First-principles data

With r²SCAN+rVV10, we obtain for germanium monotelluride (I4/m, No. 87) a density of 4.850 g/cm^3, a mean nearest-neighbour (NN) spacing of 2.724 Å, a lattice constant a of 11.82 Å, a lattice parameter c of 3.927 Å and an average Te-site bond length (3 nearest neighbors) of 2.765 Å. In experiments on GeTe (R3m), the density is 6.14 g/cm³.
With r2SCAN, we obtain for SnCuPtMg (F-43m, No. 216) a density of 10.19 g/cm^3, a mean nearest-neighbour (NN) spacing of 2.770 Å, a lattice constant a of 6.397 Å and an average Sn-site bond length (8 nearest neighbors) of 2.770 Å.
Calculations on CaSr2I6 (P-62m, No. 189) with r2SCAN yield a density of 4.861 g/cm^3, a mean nearest-neighbour (NN) spacing of 3.430 Å, a lattice constant a of 8.923 Å, a lattice parameter c of 4.839 Å, an average distance from Sr to its 9 nearest neighbors of 3.554 Å and an average distance from Ca to its 9 nearest neighbors of 3.409 Å.
Calculations on In2Ga2BN5 (Imm2, No. 44) with HSE06 yield a density of 6.472 g/cm^3, a mean nearest-neighbour (NN) spacing of 1.913 Å, a lattice constant a of 3.138 Å, a b-axis lattice constant of 3.138 Å, a lattice parameter c of 23.44 Å and an average In-site bond length (4 nearest neighbors) of 2.110 Å.
With r2SCAN, we obtain for VW2Si6 (C222, No. 21) a density of 8.285 g/cm^3, a mean nearest-neighbour (NN) spacing of 2.499 Å, a lattice constant a of 4.580 Å, a b-axis lattice constant of 7.962 Å, a lattice parameter c of 6.454 Å and an average W-site bond length (10 nearest neighbors) of 2.612 Å.
With r2SCAN, we obtain for LaHfPd2 (P4/mmm) a density of 10.39 g/cm^3.
With r2SCAN, we obtain for SnGaYLa (Amm2, No. 38) a density of 6.148 g/cm^3, a mean nearest-neighbour (NN) spacing of 3.001 Å, a lattice constant a of 4.239 Å, a b-axis lattice constant of 4.609 Å, a lattice parameter c of 11.51 Å and an average Sn-site bond length (2 nearest neighbors) of 2.800 Å.
With r2SCAN, we obtain for Zr2CB (P4mm) a density of 6.145 g/cm^3, a mean nearest-neighbour (NN) spacing of 2.345 Å, a lattice constant a of 3.401 Å, a lattice parameter c of 14.39 Å and an average B-site bond length (6 nearest neighbors) of 2.420 Å.
With r2SCAN, we obtain for PdHfBa2O6 (Fm-3m, No. 225) a density of 8.020 g/cm^3, a mean nearest-neighbour (NN) spacing of 2.196 Å, a lattice constant a of 8.158 Å and an average Hf-site bond length (6 nearest neighbors) of 2.060 Å.
With r2SCAN, we obtain for PdLaGe2Si (I4mm, No. 107) a density of 7.105 g/cm^3, a mean nearest-neighbour (NN) spacing of 2.609 Å, a lattice constant a of 4.480 Å, a lattice parameter c of 9.752 Å and an average Ge-site bond length (4 nearest neighbors) of 2.565 Å.
Calculations on Nb2TaZrN4 (P4mm, No. 99) with r2SCAN yield a density of 9.679 g/cm^3, a mean nearest-neighbour (NN) spacing of 2.214 Å, a lattice constant a of 3.113 Å, a lattice parameter c of 9.097 Å and an average Zr-site bond length (6 nearest neighbors) of 2.246 Å.
With PBEsol, we obtain for Ag2GdSi2 (I4/mmm, No. 139) a density of 7.901 g/cm^3, a mean nearest-neighbour (NN) spacing of 2.564 Å, a lattice constant a of 4.123 Å, a lattice parameter c of 10.61 Å and an average Ag-site bond length (4 nearest neighbors) of 2.554 Å. In experiments on it, a = 4.151, c = 10.709 Å (diffraction).
Calculations on Hf2NSe (R3m, No. 160) with PBEsol yield a density of 12.47 g/cm^3, a mean nearest-neighbour (NN) spacing of 2.372 Å, a lattice constant a of 3.325 Å, a lattice parameter c of 18.78 Å and an average N-site bond length (6 nearest neighbors) of 2.259 Å.
Calculations on V2ZrN (P4/nmm, No. 129) with r2SCAN yield a density of 6.603 g/cm^3, a mean nearest-neighbour (NN) spacing of 2.211 Å, a lattice constant a of 3.205 Å, a lattice parameter c of 10.14 Å and an average Zr-site bond length (5 nearest neighbors) of 2.269 Å.
Calculations on Ga4N3As (P3m1, No. 156) with r2SCAN yield a density of 5.962 g/cm^3, a mean nearest-neighbour (NN) spacing of 2.007 Å, a lattice constant a of 3.360 Å, a lattice parameter c of 11.28 Å and an average N-site bond length (4 nearest neighbors) of 2.005 Å.
Calculations on Al2CdW (I4/mmm, No. 139) with r2SCAN yield a density of 8.955 g/cm^3, a mean nearest-neighbour (NN) spacing of 2.788 Å and an average distance from Cd to its 12 nearest neighbors of 2.844 Å.